Simulation summary

FeN [F-43m], on the lattice of ZnN | HSE06 | average DOS within approximately ±0.2 eV of the Fermi level: 0.342 states/eV per atom | highest spin magnetic moment among all atomic sites: 0.103 μ_B
Pd3InSn2 [P6/mmm, No. 191] | MACE-MPA-0 (machine-learned potential) | lowest zone-center optical phonon frequency (negative if imaginary): 42.05 cm-1
Sr3CaO4 [Cmmm, No. 65] | PBEsol | static relative permittivity: 20.6
Ti4CrMoNi2 [P4/mmm] | HSE06 | mean atomic volume: 14.0 Å^3/atom
Co4Pd3Ni3 [P3m1, No. 156], under uniaxial strain of +2% in the [11-20] direction | HSE06 | calculated bandgap energy: 0.00 eV
Hf4N2AsS [P-6m2, No. 187], keeping the Hf4C2AsS lattice | MS-PBEl | average DOS within approximately ±0.2 eV of the Fermi level: 0.372 states/eV per atom
Cu3SbTe4 [I-42m, No. 121], +2% equibiaxial strain in (001) | r2SCAN | average DOS within approximately ±0.2 eV of the Fermi level: 0.307 states/eV per atom | energy relative to the unstrained structure: 4.135 meV atom⁻¹ | average in-plane stress (σxx + σyy)/2 (tensile > 0): 1.196 GPa
silicon dioxide [Ama2, No. 40] | PBEsol | electron effective mass: 0.55 m_e; vs expt.: SiO2 (amorphous): electron mass = 0.5 m_e (film, tunnelling effective mass, thermally grown thin oxide, Fowler-Nordheim tunnelling)
MnAlSbS [R3m] | PBEsol (remark: not the ground state) | net magnetization: 1.24 Bohr magnetons per atom
URu3B2 [P6/mmm, No. 191] | LDA | average DOS within approximately ±0.2 eV of the Fermi level: 0.745 states/eV per atom | spin polarisation in the vicinity of the Fermi level: 14.56 % | highest spin magnetic moment among all atomic sites: 1.273 μ_B
lithium orthovanadate [P2/c, No. 13], keeping the Li3NbO4 lattice | HSE06 | calculated min. direct gap: 3.975 eV | harmonic mean of the directional hole effective masses: 1.662 m_e; vs expt.: unstrained Li3VO4 (Pmn21): optical gap = 3.87 eV (single crystal, UV-visible transmission edge)
CdMoF6 [R-3, No. 148], -1.6% equibiaxial strain in (0001) | r2SCAN | unit-cell edge length a: 5.136 Å | lattice parameter c: 15.18 Å | mass density: 4.632 g/cm³ | average distance from each atom to its closest neighbor: 1.993 Å | d_min(Mo–first shell): 1.960 Å | longest center-to-vertex distance in the Mo coordination polyhedron: 1.960 Å
MgPSe3 [R-3] | LDA | mean atomic volume: 22.5 Å^3/atom; vs expt.: volume = 23.91 Å³/atom (diffraction)
CuNbO3 [R-3, No. 148] | PET-OMat-S (machine-learned potential) | mean atomic volume: 11.8 Å^3/atom; vs expt.: CuNbO3 (C2/m): volume = 13.54 Å³/atom (diffraction)
TiTaFeNi [F-43m, No. 216] | r2SCAN (remark: doubtful) | elastic stiffness constant C12: 149.9 GPa | elastic stiffness constant C44: 74.84 GPa | highest spin magnetic moment among all atomic sites: 1.654 μ_B | ν_VRH: 0.349 | aggregate compressional wave velocity VP: 5.025 km s⁻¹ | shear sound speed (polycrystalline): 2.420 km s⁻¹
carbon diselenide [P4_2/mnm, No. 136], at 1 GPa | r2SCAN+D3(BJ) (remark: doubtful) | electron effective mass: 0.81 m_e
Ag2Ni5 [I4/mmm, No. 139] | EAM (force field) | mean atomic volume: 12.9 Å^3/atom
CoPt4Ni3 [I4/mmm], at 4.5 GPa | WC | mean atomic volume: 12.8 Å^3/atom
Ge6Se5Te [C2/m, No. 12] | MACE-MPA-0 (machine-learned potential) | formation energy per atom: -0.19 eV/atom
Cr3Al4Ga4 [Cm, No. 8] | r2SCAN | Ga-site bond length averaged over the 12 nearest neighbours: 2.698 Å
W2C [P-31m] | PBEsol (remark: doubtful: two programs disagree under PBEsol) | reflectance at 589 nm: 48.30 % | extinction coefficient k at 589 nm: 2.654 | extinction coefficient k at 193 nm: 2.130
PbSnZn2Se4 [R3m, No. 160] | r2SCAN | formation energy per atom: -0.49 eV/atom
antiperovskite Ca3SnO [Pm-3m, No. 221] | optB88-vdW | bulk modulus: 59 GPa
ScPt2Pb [Cmcm] | r2SCAN | mean atomic volume: 19.6 Å^3/atom
Cs2TiClBr5 [I4mm, No. 107] | PET-MAD-S 1.6 (machine-learned potential) | bulk modulus: 12 GPa
Ir7Ge3Si [P-6m2, No. 187] | r2SCAN+D3(BJ)-ATM | mean atomic volume: 15.1 Å^3/atom
MoRuSi [P-6m2, No. 187], keeping the MoRuGe lattice | r2SCAN | elastic stiffness constant C13: 77.07 GPa | elastic stiffness constant C33: 445.4 GPa | elastic stiffness constant C44: 65.94 GPa | ν_VRH: 0.339 | aggregate compressional wave velocity VP: 6.143 km s⁻¹ | shear sound speed (polycrystalline): 3.031 km s⁻¹
Fe7Pb [I4/mmm, No. 139] | r2SCAN (remark: doubtful: the cells may differ in a second way, such as a distortion that only some of them made, so their differences needn't come from the stated change) | Pb-site bond length averaged over the 12 nearest neighbours: 2.769 Å
RbLiAgF6 [P-31c, No. 163] | PBEsol (remark: doubtful: the average over energy may be far from the value at the Fermi level itself, and can even change the other way) | average DOS within approximately ±0.4 eV of the Fermi level: 0.606 states/eV per atom
Mg14Si5O24 [Pbam] | HSE06 | unit-cell edge length a: 10.06 Å | lattice parameter b: 14.18 Å | lattice parameter c: 5.870 Å | mass density: 3.430 g/cm³ | average distance from each atom to its closest neighbor: 1.816 Å | d_min(Mg–first shell): 1.982 Å; vs expt.: a = 10.048, b = 14.178, c = 5.868 Å (diffraction, on the paper's own axes), density = 3.435 g/cm³ (anhydrous B, from X-ray cell)
NaCaIrH6 [P4/nmm, No. 129] | optB88-vdW | electron effective mass: 0.55 m_e
MnGa2Al6 [P-62m, No. 189], under uniaxial strain of -2% in the [0001] direction | r2SCAN | mean transverse strain ε_trans: 0.405 %